First-principles data

crystal; symmetry; case; theory; atomic volume [Å^3/atom]; expt.
monoclinic CuAuK₄AsP; Cm, #8; at 3 GPa; HSE06 hybrid DFT; 25.5; -
triclinic C₁₈H₁₆N₂O₄; P1̄, #2; at 4.5 GPa; PET-OMat-S+D3(BJ) (machine-learned potential); 7.8; C18H16N2O4 (P-1) at ambient pressure: volume = 9.92 Å³/atom (293 K, diffraction)
trigonal ordered Hg₀.₇₅Zn₀.₂₅S₀.₅Te₀.₅; P3m1, #156; -2.4% biaxial strain in the (0001) plane; Stillinger-Weber (force field); 27.0; -
GaScAl2N4; I-4m2; -; r2SCAN meta-GGA; 9.4; -
inverse trirutile V₂WO₆; -; -; r2SCAN meta-GGA; 10.5; volume = 10.55 Å³/atom (diffraction)
monoclinic In₂ZnAg₂S₅; Cm, #8; -; PET-MAD-S 1.6 (machine-learned potential); 23.5; -
monoclinic Ru₇Al; P2/m, #10; -; DFT (PBEsol); 13.5; -
tetragonal AlZn₄Sc₅; P4/mmm, #123; -; HSE06 hybrid DFT; 18.9; -
rhombohedral OsCsBr₆; R3̄m, #166; at 1 GPa; DFT (PBEsol); 32.7; -
ε-In₂S₃; -; -1% uniaxial strain along [11-20]; DFT (PBEsol); 21.9; unstrained In2S3 (R-3c): volume = 21.83 Å³/atom (diffraction)
orthorhombic Mo₃W₂Ta₃; Pmmm, #47; -1% biaxial strain in the (001) plane; DFT (PBEsol); 16.0; -
rhombohedral NbTi₂MoN₄; R3m, #160; -; r2SCAN meta-GGA; 10.0; -
rhombohedral BSc₃Al₃Sb₇; R3m, #160; -; r2SCAN meta-GGA; 30.4; -
TiSi3NbC5; P3m1; -1% uniaxial strain along [0001]; r2SCAN meta-GGA; 11.6; -
orthorhombic Ag₃AsS₄; Pmn2₁, #31; -; DFT (PBEsol); 21.7; volume = 22.33 Å³/atom (diffraction)
rhombohedral ordered Hg₀.₆Zn₀.₄Te; R3̄m, #166; -; PET-OMAD-S (machine-learned potential); 25.3; -